First-principles data

| Formula | Space group | System | Theory | Remark | Result | measured |
|---|---|---|---|---|---|---|
| RuIr2Ge | #225 | - | PBEsol | - | formation energy 0.4 eV per atom | - |
| K2TiN2 | #164 | - | r2SCAN | - | V/N 18 Å³/atom | - |
| Zr5Ga2C3 | #166 | - | PET-MAD-S 1.6 (machine-learned potential) | - | V/N 16 Å³/atom | - |
| LuIrSi3 | #107 | - | HSE06 | - | density of states within about 0.2 eV of the Fermi energy 0.187 states/eV per atom | - |
| C22H2F10O2Se3 | #2 | - | MS1 | - | theoretical band gap Eg 1.8 eV | - |
| HgMn3Se3Te | #156 | - | r2SCAN | not the ground state | theoretical density 5.394 g/cc; average distance from each atom to its closest neighbor 2.612 Å; lattice constant a 4.322 Å; c-axis length 13.89 Å; average distance from the Mn site to its 4 nearest neighbors 2.602 Å | - |
| SiSSe | #14 | +1% uniaxial strain along [001] | GLLB-SC | - | electron effective mass 0.79 m_e | - |
| C6H4F4Cl2N2 | P-1 | - | LDA | doubtful: it includes the strain energy of another functional's geometry | formation energy -0.6 eV per atom | - |
| Au2CuIn | #123 | - | PBEsol | - | formation energy -0.1 eV per atom | - |
| Co3Sn4 | R-3m | - | r2SCAN | - | incompressibility 117 GPa | - |
| FeRh5Ni2 | I4/mmm | - | r2SCAN | - | net magnetic moment μ 0.9 μB/atom | - |
| AuGaS2 | #84 | on the lattice of AuAlS2 | HSE06 | - | single-crystal elastic constant C33 57.72 GPa; single-crystal elastic constant C44 4.79 GPa; Poisson's ratio (Voigt–Reuss–Hill average) 0.262; longitudinal sound speed in the polycrystalline material 1.936 km/s; speed of sound (shear waves, polycrystal) 1.099 km/s; Debye temperature from elastic constants 117.7 K | - |
| Mg2TaO3 | #164 | - | WC | - | density of states within about 0.2 eV of the Fermi energy 0.146 states/eV per atom | - |
| Sr2CrTaO6 | P4/mbm | spins alternating (100) planes | WC | - | net magnetic moment μ 0.0 μB/atom | - |
| MnCu4Cd5 | #123 | - | PBEsol | - | theoretical density 9.207 g/cc; average distance from each atom to its closest neighbor 2.725 Å; lattice constant a 3.081 Å; c-axis length 16.56 Å; average distance from the Cd site to its 12 nearest neighbors 2.851 Å | - |
| TaNiGa | P-62m | - | SCAN | - | theoretical band gap Eg 0.0 eV | - |
| CsPrCdSe3 | #63 | -3% biaxial strain in the (001) plane, other dimensions held | PBEsol | - | net magnetic moment μ 0.3 μB/atom | - |
| Nb5Rh | #12 | - | r2SCAN | - | theoretical density 9.122 g/cc; average distance from each atom to its closest neighbor 2.795 Å; lattice constant a 10.24 Å; cell parameter along the b axis 3.300 Å; c-axis length 6.450 Å; β (conventional cell) 108.6 degrees | - |
| Rb2AgCuTe2 | #187 | - | SevenNet-0 (machine-learned potential) | - | single-crystal elastic constant C44 7.33 GPa; Poisson's ratio (Voigt–Reuss–Hill average) 0.288; longitudinal sound speed in the polycrystalline material 2.760 km/s; speed of sound (shear waves, polycrystal) 1.506 km/s; Debye temperature from elastic constants 154.5 K | - |
| Ti3Co3Al2 | #155 | - | r2SCAN | - | density of states within about 0.2 eV of the Fermi energy 0.829 states/eV per atom | - |
| Sn2Pt3S5Se5 | #156 | at 4 GPa | rev-vdW-DF2 | - | V/N 20 Å³/atom | - |
| Ga3Al3Sb2PAs3 | #8 | +3% uniaxial strain along [100], other dimensions held | HSE06 | - | average distance from each atom to its closest neighbor 2.476 Å; min. P–1NN distance 2.380 Å; longest center-to-vertex distance in the P coordination polyhedron 2.447 Å | - |
| C10H5ClO3 | P-1 | at 2 GPa | HSE06+D3(BJ) | - | electron effective mass 3.59 m_e | - |
| FeNi2Al4 | #139 | - | PBEsol+DMFT | - | largest persistent d-electron local moment in the paramagnet 0.572 Bohr magnetons; largest instantaneous d-shell moment m_inst 1.724 Bohr magnetons; mass enhancement factor 1.553 | - |
| C2N2O6Se2 | #15 | on the lattice of C2N2O6S2 | MN15 | - | theoretical Eg (direct) 7.211 eV | - |
| BaTaO3 | #221 | - | TM | - | V/N 14 Å³/atom | - |
| AlGa3TeSeS2 | #1 | P1 order with 50% unlike pairs | LDA | doubtful: it includes the strain energy of another functional's geometry | relative energy vs. Cm ordering 14.53 meV per atom | - |
| Hf3ZrCN2 | #160 | +4.5% uniaxial strain along [11-20] | v2-sregTM | - | density of states within about 0.2 eV of the Fermi energy 0.382 states/eV per atom | - |
| alpha-Bi2SeO5 | Aem2 | +4.5% biaxial strain in the (010) plane | r2SCAN+D3(BJ) | - | lattice constant a 11.87 Å; cell parameter along the b axis 15.80 Å; c-axis length 5.727 Å; theoretical density 7.138 g/cc; average distance from each atom to its closest neighbor 1.926 Å; min. Se–1NN distance 1.702 Å | Bi2SeO5 (Aem2): a = 11.425, b = 16.244, c = 5.487 Å (293 K, diffraction, on the paper's own axes) |
| Ga2AlN3 | P3m1 | +2% biaxial strain in the (0001) plane | GLLB-SC | - | theoretical Eg (direct) 3.719 eV | Ga2AlN3 (alloy, P63mc): band gap = 4.09 eV (film, photoluminescence peak) |
| TaIrNi2 | P4/mmm | - | AM05 | - | V/N 13 Å³/atom | - |
| YInHf2O7 | Imma | - | PBEsol | - | Hill shear modulus 82.28 GPa; isotropic Young's modulus in the Voigt–Reuss–Hill (VRH) scheme 212.9 GPa; Poisson's ratio (Voigt–Reuss–Hill average) 0.294; longitudinal sound speed in the polycrystalline material 5.925 km/s; speed of sound (shear waves, polycrystal) 3.202 km/s | - |